Simulation summary

When orthorhombic LaPd4Al [Cmmm, no. 65] is calculated with PET-OMat-S (machine-learned potential) (remark: without LO-TO splitting), the top zone-centre optical mode is 300 1/cm.
We ran MACE-MPA-0 (machine-learned potential) on tetragonal SrZn2Ga2 [P4/nmm, no. 129] and found that its lowest q = 0 optical phonon frequency ν_opt (minus sign if imaginary) is 49.66 1/cm.
We ran LDA on tetragonal MnCu4Cd5 [P4/mmm, no. 123] and found that its magnetic moment is 0.32 μB per atom.
We ran WC on triclinic Al4Si2SeS [P1, no. 1] and found that its average volume per atom is 22.5 A^3/atom.
When monoclinic CaSnCl4 [C2/m, no. 12] is calculated with LDA, the average volume per atom is 26.3 A^3/atom.
When ScCr2AlO6 [R3] is calculated with LDA+U, the electron effective mass m* is 2.27 mₑ.
When monoclinic CrGaSe3 [P2_1/m, no. 11] (spins ferromagnetic) is calculated with r2SCAN+rVV10, the enthalpy of formation is -0.71 eV/atom.
When theta-Al2Cu [I4/mcm, no. 140] (-2.4% biaxial strain in the (100) plane) is calculated with r2SCAN+D3(BJ), the mean density of states in a window of roughly ±0.2 eV centred on EF is 0.307 states/eV per atom and the average in-plane stress (tensile positive) is -5.797 GPa.
We ran r2SCAN on NiTi [P-3] (+0.5% uniaxial strain along [0001]) and found that its mean density of states in a window of roughly ±0.4 eV centred on EF is 1.073 states/eV per atom, its strain energy is 0.076 meV per atom and its uniaxial normal stress (compression negative) is 0.419 GPa.
When orthorhombic CH4N2Te [Pnma, no. 62] is calculated with HSE06+D3 (remark: doubtful), the hole effective mass (harmonic mean over directions) is 2.461 mₑ.
When Ag8CuBi3 [P3m1] is calculated with SevenNet-0 (machine-learned potential) (remark: without LO-TO splitting), the top zone-centre optical mode is 192 1/cm.
We ran HSE06+D3 on triclinic C8H8O2Te2 [P-1, no. 2] and found that its mass density is 2.624 g/cm^3, its mean nearest-neighbour distance is 1.240 Å, its a-axis length is 4.084 Å, its unit-cell parameter b is 5.926 Å, its c lattice constant is 10.49 Å and its mean distance d_avg of the 2 nearest atoms from the Te site is 2.093 Å.
In the lab, NiWO4 (P2/c) shows an ordered moment of 2.25 μB (for Ni, by neutron diffraction, on a single crystal). We ran SCAN on monoclinic nickel(II) tungstate and found that its largest local spin magnetic moment μ_spin is 1.675 μB.
When tetragonal ZnTaNi2 [P4/mmm, no. 123] is calculated with PBEsol, the average volume per atom is 12.7 A^3/atom.
We ran HSE06 on trigonal RhSn4 [P3_121, no. 152] (+2% biaxial strain in the (11-20) plane) and found that its mean density of states in a window of roughly ±0.4 eV centred on EF is 0.260 states/eV per atom, its strain energy is 8.331 meV per atom and its average in-plane stress (tensile positive) is 2.816 GPa.
When tetragonal Hf5AgIn4 [P4/mmm, no. 123] is calculated with HSE06, the mean density of states in a window of roughly ±0.2 eV centred on EF is 0.406 states/eV per atom.
When trigonal Ta2TiNb3C6 [P3m1, no. 156] is calculated with HSE06, the calculated Eg is 0.00 eV.
When trigonal ZrMo2SiC4 [P3m1, no. 156] (+1% biaxial strain in the (11-20) plane) is calculated with LAK, the mean density of states in a window of roughly ±0.2 eV centred on EF is 0.308 states/eV per atom.
We ran PBEsol on monoclinic Pd5Pt4 [C2/m, no. 12] (on the lattice of Pd5Au4) and found that its mean density of states in a window of roughly ±0.2 eV centred on EF is 2.052 states/eV per atom.
When rhombohedral MgScAu4Zn2 [R3m, no. 160] (R3m order with 50% unlike pairs) is calculated with v2-sregTM, the mean density of states in a window of roughly ±0.4 eV centred on EF is 0.386 states/eV per atom.
We ran MACE-MPA-0 (machine-learned potential) on tetragonal Au4Cu3Hg [I4/mmm, no. 139] and found that its bulk elastic modulus is 116 GPa.
When HfZr2Pt4Bi4 [I-42m] (+1.12% shear strain between [100] and [001]) is calculated with HSE06, the strain energy is 0.494 meV per atom and the τ is 0.579 GPa.
When unstrained Sr2Ta2O7 (Cmcm) is measured, the band gap is 4.6 eV (powder). We ran HSE06 on orthorhombic strontium pyrotantalate (Sr2Ta2O7) [Cmc2_1, no. 36] (-0.75% uniaxial strain along [010]) and found that its calculated lowest direct bandgap is 4.428 eV.
When tetragonal NaAlSe2 [I-42d, no. 122] (on the lattice of AgAlSe2) is calculated with HSE06, the calculated Eg is 4.22 eV.